Calculated properties

According to MACE-MPA-0 (machine-learned potential), C₈H₂₈F₁₀N₄O₂Ti₂ (P2₁/c) (pressure: 2.5 GPa) (remark: not the ground state) has a volume per atom of 8.5 A^3/atom. When C8H28F10N4O2Ti2 (P21/c) at ambient pressure is measured, the volume is 8.26 Å³/atom (293 K, diffraction).

At the DFT (PBEsol) level, CoCaGe (P4/nmm) (pressure: 3 GPa) shows a volume per atom of 17.5 A^3/atom.

According to PET-OMat-S (machine-learned potential), HoSe (I4/mmm) (+2% uniaxial strain along [100]) has a volume per atom of 23.5 A^3/atom. When unstrained HoSe (Fm-3m) is measured, the volume is 22.91 Å³/atom (diffraction).

According to DFT (PBEsol), Ga₃Co₄Cr (P4/mmm) (pressure: 8 GPa) has a volume per atom of 11.0 A^3/atom.

At the DFT (r2SCAN) level, MnIn₃Co₂S₈ (R3̄m) shows a volume per atom of 20.4 A^3/atom.

At the PET-MAD-S 1.6 (machine-learned potential) level, Sc6Co3AsP2 (C2) (at 10 GPa) shows a volume per atom of 15.4 A^3/atom.

According to hybrid DFT (HSE06), PdLa₂BaO₅ (P4/mbm) has a volume per atom of 15.5 A^3/atom.

According to DFT (PBEsol), In2CoNiBi2 (R3m) has a volume per atom of 20.9 A^3/atom.

According to hybrid DFT (HSE06), CuLaF₆ (R3̄m) has a volume per atom of 12.0 A^3/atom.

At the DFT (r2SCAN) level, BiSnSrNaO₆ (F4̄3m) shows a volume per atom of 13.7 A^3/atom.

At the DFT (PBEsol) level, Co₇Nb₂ (C2/m) shows a volume per atom of 11.6 A^3/atom.

At the DFT (r2SCAN) level, GaAgSO (Pc) (P1 ordering, 50% unlike pairs) shows a volume per atom of 17.2 A^3/atom.